DFT results

At the vdW-DF-cx level, Pt5SnPb (P4/mmm) shows a formation energy per atom of -0.11 eV per atom.

At the r2SCAN level, HfWO5 (Pmn2_1) (at 4 GPa) shows a lattice constant a of 3.810 Å, a b of 3.893 Å, a c of 13.12 Å, a crystal density of 7.550 g/cm3, an average nearest-neighbor distance of 1.882 Å and a shortest center-to-vertex distance in the W coordination polyhedron of 1.768 Å.

According to PW91, cubic BaF2 (Fm-3m) (-1% biaxial strain in the (110) plane) has a cell volume per atom of 20.2 Å^3/atom. As measured, unstrained BaF2 (Fm-3m) has a volume of 19.86 Å³/atom (diffraction).

At the LDA level, an isolated sheet of As (+3% uniaxial strain in its plane, at right angles to a shortest lattice vector) shows a strain energy per atom of 1.439 meV per atom, a uniaxial stress (tension positive) of 0.385 N/m and an orientationally averaged effective hole mass (harmonic average) of 0.070 m_0.

At the PET-MAD-S 1.6 (machine-learned potential) level, CdGa5 (P-6m2) (remark: without LO-TO splitting) shows a highest-frequency Γ mode without LO–TO splitting of 143 cm⁻¹.

At the EAM (force field) level, Fe2CoNi (Pmmm) (+1% biaxial strain in the (100) plane) shows a strain energy per atom of 1.949 meV per atom and an average in-plane normal stress (+ tensile, − compressive) of 2.709 GPa.

According to PBEsol, AlNO4 (P3121) has a formation energy per atom of -1.12 eV per atom.

According to MACE-MPA-0 (machine-learned potential), Mo3Fe3In2 (R-3m) has a cell volume per atom of 15.2 Å^3/atom.

According to PET-OMAD-S (machine-learned potential), ordered Hf0.5Ti0.5N (P4/mmm) (-1% biaxial strain in the (001) plane) (remark: without LO-TO splitting) has a highest-frequency Γ mode without LO–TO splitting of 594 cm⁻¹.

At the LDA level, ordered W0.5Mo0.5SeTe (Cm) (-1.2% uniaxial strain along [010]) shows a calculated E_g of 0.76 eV.

According to GFN1-xTB (tight binding), ordered Ga0.5Al0.5P (Pmc2_1) (+1.2% uniaxial strain along [001]) has a strain energy per atom of 1.278 meV per atom and a σ (uniaxial, tension positive) of 1.541 GPa.

According to MACE-MPA-0 (machine-learned potential), Ba2BiTaO6 (R-3) (-1% uniaxial strain along [1-100]) (remark: doubtful: the cells may differ in a second way, such as a distortion that only some of them made, so their differences needn't come from the stated change) has a strain energy per atom of -0.148 meV per atom and a σ (uniaxial, tension positive) of -0.187 GPa.

According to MACE-MPA-0 (machine-learned potential), hexagonal Mg2Ni (-0.75% biaxial strain in the (10-10) plane) has a cell volume per atom of 17.2 Å^3/atom. Measurements on unstrained Mg2Ni (P6222) find a volume of 17.17 Å³/atom (diffraction).

At the PBEsol level, ScNbO4 (P-4m2) shows a lattice constant a of 3.474 Å, a c of 5.151 Å, a crystal density of 5.391 g/cm3, an average nearest-neighbor distance of 2.001 Å, a shortest center-to-vertex distance in the O coordination polyhedron of 1.962 Å and a longest O–neighbour distance in the first coordination sphere of 2.039 Å.

At the rev-vdW-DF2 level, Sn2Mo2S7Se (P3m1) shows a cell volume per atom of 20.5 Å^3/atom.

At the PBEsol level, HfGeSi (Fdd2) shows a formation energy per atom of -0.57 eV per atom.

At the PBEsol level, ordered Hf0.5Ti0.5WSi2 (Pmm2) (at 10 GPa) shows a calculated E_g of 0.00 eV.

According to BLYP, δ-MoN (P6_3mc) has a formation energy per atom of -0.56 eV per atom. Measurements on MoN (phase not stated) find a formation enthalpy of -17 kcal/mol, or -0.369 eV/atom.

At the r2SCAN level, Co7Sn4 (P-6m2) shows a D(E) averaged from about 0.4 eV below to about 0.4 eV above E_F of 0.927 states/eV per atom, a spin polarization ratio near the Fermi energy of -63.16 % and a highest spin magnetic moment among all atomic sites of 1.732 Bohr magnetons.

According to PBE+U, tapiolite FeTa2O6 has a highest spin magnetic moment among all atomic sites of 3.750 Bohr magnetons. Experimentally, FeTa2O6 (P42/mnm) has an ordered moment of 4.08 μB (for Fe).

At the optB88-vdW level, ReSSe (P6_3mc) shows a formation energy per atom of -0.26 eV per atom.

At the B3LYP level, open-framework Si (Si24) (Cmcm) shows a calculated E_g of 1.73 eV. Experiment gives it a band gap of 1.3 eV (orthorhombic o-Si24 (CAS zeolite type), quasidirect, approximate).

According to PET-MAD-S 1.6+D3(BJ) (machine-learned potential), MoSTe (R3m) has a cell volume per atom of 20.7 Å^3/atom.

According to PBE+D3(BJ), BiSeS (C2/m) has a cell volume per atom of 24.9 Å^3/atom.

According to LDA+SOC, CuZr (Pm-3m) (+2% biaxial strain in the (111) plane, other dimensions held) has a calculated E_g of 0.00 eV.

At the SCAN level, W2TiVO8 (Pmmm) (-3% biaxial strain in the (001) plane) (remark: doubtful) shows a D(E) averaged from about 0.4 eV below to about 0.4 eV above E_F of 0.529 states/eV per atom.

At the PBEsol level, Hf2Zr3TiN6 (P3m1) (-1.2% biaxial strain in the (0001) plane) shows a D(E) averaged from about 0.4 eV below to about 0.4 eV above E_F of 0.329 states/eV per atom, a strain energy per atom of 4.925 meV per atom and an average in-plane normal stress (+ tensile, − compressive) of -5.850 GPa.

At the LAK level, TiNbN2 (P4/mmm) shows a D(E) averaged from about 0.2 eV below to about 0.2 eV above E_F of 0.449 states/eV per atom.

At the PBE level, ordered Mg0.5Zn0.5S0.5Se0.25Te0.25 (P1) (-1% biaxial strain in the (001) plane) shows a longest Zn–neighbour distance in the first coordination sphere of 2.632 Å and a lattice strain perpendicular to the (001) planes of 0.948 %.

At the PBEsol level, MnNiAsBr (P3m1) shows a formation energy per atom of -0.14 eV per atom.

According to WC, V2Se5 (I4/mmm) has a D(E) averaged from about 0.2 eV below to about 0.2 eV above E_F of 0.742 states/eV per atom.

At the HSE06 level, CdSnPBi (R3m) shows a calculated minimum direct energy gap of 0.253 eV.